DFT results

## α-Ga2O3 (R-3c), -0.8% biaxial strain in the (0001) plane
MACE-MPA-0 (machine-learned potential) results
strain energy per atom: 1.696 meV/atom
mean biaxial stress (tension positive): -3.445 GPa

## SrAl₂TiO₆ (P4/mmm)
PBE results
remark: doubtful: it includes the strain energy of another functional's geometry
formation energy: -2.54 eV per atom

## ordered In₀.₅Ga₀.₅Se₀.₇₅Te₀.₂₅ (P3m1)
PBE+D3(BJ) results
remark: doubtful: the gap is so narrow that the bands may be inverted
hole effective mass (harmonic mean over directions): 0.094 m_0

## Pt₂IrAg (C2/m)
LDA results
calculated band gap: 0.00 eV

## Al₃As₂Sb (C222₁)
PBE results
average volume per atom: 25.6 Å3/atom

## ReMnAl₂Pb₂ (P-4m2)
PBEsol results
formation energy: 0.20 eV per atom

## WMo₂Si₆ (C222), uniaxial strain ∥ [010]: +1.6%
PBEsol results
average volume per atom: 13.4 Å3/atom

## FeB-type TiSi (Pnma), +2% uniaxial strain along [001]
TPSS results
DOS within ~0.2 eV of EF: 0.317 states/eV per atom

## Li₂HfF₆ (P-31m)
PBE results
lowest Γ-point phonon frequency excluding acoustic modes (imaginary reported as negative): 162.1 cm^-1
mean clamped-ion dielectric constant: 2.264
long-wavelength refractive index n∞ averaged over polarisation directions: 1.505
optical birefringence (extraordinary minus ordinary): 0.009

## B1 CrN
LDA results
remark: not the ground state; doubtful
incompressibility: 327 GPa
experiment: bulk modulus 257 GPa (powder, 300 K, synchrotron X-ray diffraction in a large-volume press)

## CdZn2S3 (P3m1), -2.4% biaxial strain in the (0001) plane
PET-MAD-S 1.6 (machine-learned potential) results
average volume per atom: 20.7 Å3/atom

## ordered Ta₀.₅Nb₀.₅Co₂ (F-43m), uniaxially strained by -2.4% along [001], zero transverse strain
PBE results
mean nearest-neighbor separation: 2.473 Å
smallest first-neighbour distance of tantalum: 2.731 Å
largest Ta–ligand distance in the first coordination shell: 2.887 Å